First-principles data

| Compound | Symmetry | Case | Theory | Remark | Result | measured |
|---|---|---|---|---|---|---|
| V₂FePd₅ | I4/mmm | keeping the Co₂FePd₅ lattice | WC | - | density of states within about 0.2 eV of the Fermi energy 1.016 states/eV per atom; spin polarization near EF -18.95 %; maximum local spin moment 3.151 μ_B | - |
| Ti₂Mo | Fmmm | keeping the V₂Mo lattice | SOGGA | - | density of states within about 0.2 eV of the Fermi energy 1.418 states/eV per atom; mean magnitude of the group velocity on the Fermi surface 3.172 10⁵ m/s | - |
| Pt₃Ag₂Cu | P3̄m1 | +1% [112̄0] uniaxial strain | OFR2 | - | density of states within about 0.2 eV of the Fermi energy 0.429 states/eV per atom | - |
| Ag₂SnSb | R3m | - | LDA | - | density of states within about 0.2 eV of the Fermi energy 0.414 states/eV per atom; mean magnitude of the group velocity on the Fermi surface 8.409 10⁵ m/s | - |
| Hf2GaC | R3m | - | LDA | - | density of states within about 0.2 eV of the Fermi energy 0.280 states/eV per atom; mean magnitude of the group velocity on the Fermi surface 5.791 10⁵ m/s; total energy with respect to the P63/mmc structure 32.40 meV/atom | - |
| CuAg₃ | Pm3̄m | - | PBEsol+SOC | - | density of states within about 0.2 eV of the Fermi energy 0.264 states/eV per atom | - |
| Lu₃GaC | Pm3̄m | - | PBEsol+SOC | - | density of states within about 0.2 eV of the Fermi energy 0.180 states/eV per atom | - |
| Ti₂Ru₃Al | P4/mmm | - | HISS | - | density of states within about 0.2 eV of the Fermi energy 0.306 states/eV per atom | - |
| Li₃Zn | I4/mmm | keeping the Pd₃Zn lattice | optB88-vdW | - | density of states within about 0.2 eV of the Fermi energy 0.369 states/eV per atom; mean magnitude of the group velocity on the Fermi surface 8.549 10⁵ m/s | - |
| BaSrZn | P4/mmm | - | LDA | - | density of states within about 0.2 eV of the Fermi energy 0.876 states/eV per atom | - |
| LaPtCu₄ | F4̄3m | - | r²SCAN+SOC | - | density of states within about 0.2 eV of the Fermi energy 0.542 states/eV per atom | - |
| PtLi2Cu4 | I4/mmm | on the lattice of PtAu2Cu4 | r²SCAN | - | density of states within about 0.2 eV of the Fermi energy 0.307 states/eV per atom | - |
| TaCuGeSi | P4/nmm | keeping the HfCuGeSi lattice | r²SCAN | - | density of states within about 0.2 eV of the Fermi energy 0.234 states/eV per atom | - |
| TiMo₂Se₆ | P3m1 | -0.5% (0001) biaxial strain | GFN1-xTB (tight binding) | doubtful: it relaxed to a cell whose proportions differ from the given one's by over 8% | density of states within about 0.2 eV of the Fermi energy 0.488 states/eV per atom; strain energy 0.327 meV/atom; average of the two in-plane principal stresses (tension taken as positive) -0.699 GPa | - |
| NiCuZnAl | F-43m | on the lattice of PdCuZnAl | r²SCAN | - | density of states within about 0.2 eV of the Fermi energy 0.348 states/eV per atom; mean magnitude of the group velocity on the Fermi surface 9.112 10⁵ m/s; maximum local spin moment 0.000 μ_B | - |
| YNiAl2 | Cmcm | - | BEEF-vdW | doubtful: the average over energy may be far from the value at the Fermi level itself, and can even change the other way | density of states within about 0.2 eV of the Fermi energy 0.477 states/eV per atom | - |
| PtAu2 | C2/m | -1.2% uniaxial strain along [100] | AM05 | - | density of states within about 0.2 eV of the Fermi energy 0.558 states/eV per atom | - |
| Au₂CdSnS₃Te | Cm | - | r²SCAN+SOC | - | density of states within about 0.2 eV of the Fermi energy 0.042 states/eV per atom | - |
| Rh | P6₃/mmc | -2% (0001) biaxial strain | LDA | - | density of states within about 0.2 eV of the Fermi energy 1.333 states/eV per atom; strain energy 22.00 meV/atom; average of the two in-plane principal stresses (tension taken as positive) -14.27 GPa | - |
| Cu₂ZnPbS₄ | I4̄ | - | r²SCAN | - | density of states within about 0.2 eV of the Fermi energy 0.239 states/eV per atom | - |
| Sr₃Fe₂O₅ | Immm | at p = 4 GPa | vdW-DF-C09 | - | density of states within about 0.2 eV of the Fermi energy 0.519 states/eV per atom; spin polarization near EF -63.84 %; maximum local spin moment 2.689 μ_B | Sr3Fe2O5 (Immm) at ambient pressure: ordered moment 2.76 μB (for Fe, 1.4 K, neutron powder diffraction) |
| Co₂ZnGe₂ | P3̄m1 | - | PBEsol | - | density of states within about 0.2 eV of the Fermi energy 0.660 states/eV per atom; Hill-averaged shear modulus GH 67.24 GPa; VRH-averaged elastic modulus E 176.6 GPa; stiffness matrix element C11 234.2 GPa; stiffness matrix element C12 98.91 GPa; stiffness matrix element C13 106.7 GPa | - |
| Ti₄Zn | I4/mmm | +1.2% (100) biaxial strain | vdW-DF3-opt2 | - | density of states within about 0.2 eV of the Fermi energy 1.322 states/eV per atom | - |
| Hf₅BN₄ | I4/m | at p = 3 GPa | vdW-DF3-opt1 | - | density of states within about 0.2 eV of the Fermi energy 0.253 states/eV per atom | - |
| Al₅Ga | Cmmm | - | OFR2 | - | density of states within about 0.2 eV of the Fermi energy 0.406 states/eV per atom | - |
| Ni3S2 | R32 | - | WC | - | density of states within about 0.2 eV of the Fermi energy 0.393 states/eV per atom | - |
| TiRhCu | C2/c | (010) biaxial strain, ε∥ = +4.5%, ε⊥ = 0 | PBEsol | - | density of states within about 0.2 eV of the Fermi energy 0.553 states/eV per atom; strain energy 68.29 meV/atom; average of the two in-plane principal stresses (tension taken as positive) 15.88 GPa | - |
| CoCuAl₂ | P4/mmm | - | OFR2 | - | density of states within about 0.2 eV of the Fermi energy 0.523 states/eV per atom; mean magnitude of the group velocity on the Fermi surface 4.676 10⁵ m/s | - |
| SrNb2Pt2 | I4/mmm | - | vdW-DF3-opt2 | - | density of states within about 0.2 eV of the Fermi energy 1.132 states/eV per atom | - |
| Ru₃Zn₂Si | Cmmm | keeping the Ru₃Al₂Si lattice | optB88-vdW | - | density of states within about 0.2 eV of the Fermi energy 1.004 states/eV per atom | - |
| CdI2-type HfTe₂ | - | at p = 1.5 GPa | rev-vdW-DF2 | - | density of states within about 0.2 eV of the Fermi energy 0.236 states/eV per atom; mean magnitude of the group velocity on the Fermi surface 4.272 10⁵ m/s | - |
| HfTaGa | Fmmm | - | HSE06 | - | density of states within about 0.2 eV of the Fermi energy 0.248 states/eV per atom | - |